PBE+D3(BJ) run on ZnSnO2 [P4mm] finished: theoretical band gap = 1.5 eV
DFT (r2SCAN) run on AlB2As3 [P-3m1] finished: theoretical band gap = 0.0 eV
PBE0 run on indium antimonide-I finished: theoretical band gap = 1.0 eV [experiment: band gap = 0.17 eV (ZnS type, 298 K)]
DFT (PBEsol) run on La2CoNi [R3m], at 4 GPa finished: theoretical band gap = 0.0 eV
PBE+D3(BJ) run on W3MoS8 [Imm2], +4.5% shear strain between [001] and [010] (remark: doubtful: the k-points may have missed a band edge, or a crossing of bands) finished: theoretical band gap = 0.8 eV [experiment: Mo0.25W0.75S2 (alloy, P63/mmc): optical gap = 1.9 eV (1 layer, reflectance contrast at room temperature)]
DFT (PBE) run on KNbO3 [Amm2] finished: theoretical band gap = 2.0 eV
DFT (LDA) run on bismuth oxytelluride [R3m], at 6 GPa finished: theoretical band gap = 0.2 eV
GW (G0W0 from PBE) run on ordered In0.5Ga0.5S [Pmn21] finished: theoretical band gap = 2.1 eV
PBE0@PBE run on Ga7AlP3As5 [Cm], +1.6% biaxial strain in the (001) plane finished: theoretical band gap = 2.2 eV
HSE06@PBE run on β-zinc metaphosphate, -1% uniaxial strain along [100] (remark: doubtful: the step to a band edge, which was taken from another method's bands, may not hold here) finished: theoretical band gap = 6.9 eV
vdW-DF-cx run on WMoS2Se2 [P3m1], -2% uniaxial strain along [11-20] finished: theoretical band gap = 0.4 eV [experiment: WMoS2Se2 (alloy, P63/mmc): optical gap = 1.74 eV (nanostructure, UV-Vis absorbance)]
DFT (PBE) run on Sc2LuAlO6 [P-6m2], at 16 GPa finished: theoretical band gap = 3.5 eV
PBE+D3(BJ) run on TaAs2 [I4/mmm], on the lattice of WAs2 finished: theoretical band gap = 0.0 eV
optB88-vdW run on rock-salt ZnO [Fm-3m] finished: theoretical band gap = 0.8 eV [experiment: ZnO (phase not stated): band gap = 3.37 eV (intrinsic ZnO)]
DFT (PBEsol) run on NaVSe2 [R-3m] finished: theoretical band gap = 0.0 eV
HSE06+D3(BJ) run on hexagonal gadolinium oxide, -4.5% uniaxial strain along [1-100] finished: theoretical band gap = 5.5 eV [experiment: unstrained Gd2O3 (Ia-3): band gap = 5.6 eV]
PW91 run on GaAlN2 [P-4m2] finished: theoretical band gap = 2.8 eV
DFT (PBEsol) run on ordered Cd0.75Mg0.25S [Cmmm] (remark: doubtful: the gap is so narrow that the bands may be crossed or inverted) finished: theoretical band gap = 0.1 eV
DFT (r2SCAN) run on GeFe2O4 [Fd-3m], no spin finished: theoretical band gap = 0.0 eV [experiment: GeFe2O4 (spinel, Fd-3m): optical gap = 2.3 eV (single crystal, approximate, optical absorption edge)]
DFT (r2SCAN) run on ordered AlP0.5As0.5 [R3m], -1.2% biaxial strain in the (0001) plane finished: theoretical band gap = 1.6 eV
vdW-DF-C09 run on MgCdS2 [P3m1] finished: theoretical band gap = 2.0 eV
revPBE+D3(BJ) run on CaMgSeTe [R3m] finished: theoretical band gap = 2.1 eV
hybrid DFT (HSE06) run on VNbO4 [Cmmm] finished: theoretical band gap = 0.0 eV
HSEsol run on La4MgOS6 [P63mc] finished: theoretical band gap = 3.8 eV
DFT (r2SCAN) run on copper(I) sulfide [Pn-3m], +1.5% biaxial strain in the (001) plane finished: theoretical band gap = 1.5 eV [experiment: Cu2S (P21/c): band gap = 1.2 eV (p-type)]
WC run on silica [C2] finished: theoretical band gap = 6.2 eV [experiment: SiO2 (quartz, P3121): band gap = 9.0 eV (approximate)]
DFT (r2SCAN) run on Si2CO6 [C2], -2% uniaxial strain along [010] finished: theoretical band gap = 6.9 eV
vdW-DF-cx run on cesium aluminate [Fd-3m] finished: theoretical band gap = 4.3 eV
DFT (r2SCAN) run on wurtzite silicon carbide, started as wurtzite finished: theoretical band gap = 2.7 eV [experiment: band gap = 3.33 eV (2H, indirect)]
DFT (LDA) run on Mg4H7F [Amm2], -1.5% uniaxial strain along [010] finished: theoretical band gap = 3.6 eV
rev-vdW-DF2 run on ordered Sb2Se0.5S0.5 [P-3m1] finished: theoretical band gap = 0.0 eV
GW (G0W0 from PBEsol) run on Cu2ScGaO4 [P-3m1] finished: theoretical band gap = 2.0 eV